DFT results

Within r²SCAN+D3(BJ), Lu₂Bi₂AsCl (space group P3m1) (pressure: 4 GPa) is found to have an average volume per atom of 25.7 Å3/atom.
Within PBEsol, Sn2Ge3Se5 (space group C2/m) (+1% biaxial strain in the (001) plane) is found to have an average volume per atom of 23.6 Å3/atom.
Ti3Co3Ge2Si (space group P-6) (+3.6% uniaxial strain along [1-100]) was studied in PBEsol, where its average volume per atom equals 13.2 Å3/atom.
Within PET-OMAD-S (machine-learned potential), cubic SnHfO₃ (pressure: 6 GPa) is found to have an average volume per atom of 13.3 Å3/atom.
RuRh₂CoAl₄ (space group P4mm) ((001) biaxial strain, ε = -1.5%) was studied in MACE-MPA-0 (machine-learned potential), where its average volume per atom equals 12.9 Å3/atom.
Within PET-OMAD-S (machine-learned potential), YAlN₂ (space group P3m1) is found to have an average volume per atom of 14.1 Å3/atom.
Within PET-OMat-S (machine-learned potential), CuBiF₄ (space group R3̄m) is found to have an average volume per atom of 14.7 Å3/atom.
cubic perovskite sodium tantalate (+1.5% strain applied along the [001] axis) was studied in SevenNet-0+D3(BJ) (machine-learned potential), where its average volume per atom equals 12.6 Å3/atom. Experiment gives unstrained NaTaO3 (Pm-3m) a volume of 12.15 Å³/atom (diffraction).
Within PBEsol, ZrCrN₂ (space group R3̄m) (pressure: 6 GPa) is found to have an average volume per atom of 9.8 Å3/atom.
YSc₃AlN₅ (space group Imm2) ((010) biaxial strain, ε = +2.4%) was studied in PBEsol, where its average volume per atom equals 11.7 Å3/atom.
MnP-type nickel monosilicide ((010) biaxial strain, ε = -1%) was studied in LDA, where its average volume per atom equals 11.4 Å3/atom. As measured, unstrained NiSi (Pnma) has a volume of 12.15 Å³/atom (diffraction).
zirconium trisulfide (space group P2₁/m) was studied in PET-OMat-S+D3(BJ) (machine-learned potential), where its average volume per atom equals 20.1 Å3/atom.
Within MACE-MPA-0 (machine-learned potential), Ti₂CrMoAl₁₂ (space group P4/mmm) is found to have an average volume per atom of 15.0 Å3/atom.
In2SbAs (space group Cm) (Cm order) was studied in MS2, where its average volume per atom equals 31.4 Å3/atom.
CuAu-ordered Ga₂PAs (+0.5% strain applied along the [001] axis) was studied in GFN1-xTB (tight binding), where its average volume per atom equals 23.2 Å3/atom.
barium orthosilicate (space group Pnma) (pressure: 6 GPa) was studied in PBEsol, where its average volume per atom equals 14.6 Å3/atom. As measured, Ba2SiO4 (Pnma) at ambient pressure has a volume of 15.84 Å³/atom (diffraction).
WMoO₆ (space group Amm2) was studied in rVV10, where its average volume per atom equals 12.8 Å3/atom.
Within LDA, gadolinium cuprate (space group I4/mmm) is found to have an average volume per atom of 12.2 Å3/atom. Measurements on it find a volume of 12.85 Å³/atom (diffraction).
Within MACE-MPA-0 (machine-learned potential), Ge₃Si₃N₈ (space group Pm) ((001) biaxial strain, ε = +1.5%) is found to have an average volume per atom of 11.8 Å3/atom.
Within MACE-MPA-0 (machine-learned potential), Hf₂ZrSiO₈ (space group P2) is found to have an average volume per atom of 12.9 Å3/atom.
Within PET-OMat-S (machine-learned potential), yttrium platinum bismuthide (space group F4̄3m) is found to have an average volume per atom of 25.6 Å3/atom.
SnSi₇C₈ (space group Cm) (pressure: 6 GPa) was studied in PET-OMat-S+D3(BJ) (machine-learned potential), where its average volume per atom equals 10.6 Å3/atom.
Within PBEsol, W₆RhPt (space group P4/mmm) ((001) biaxial strain, ε = +1%) is found to have an average volume per atom of 15.4 Å3/atom.
Within PET-MAD-S 1.6 (machine-learned potential), Mg6As3P (space group R-3m) is found to have an average volume per atom of 22.9 Å3/atom.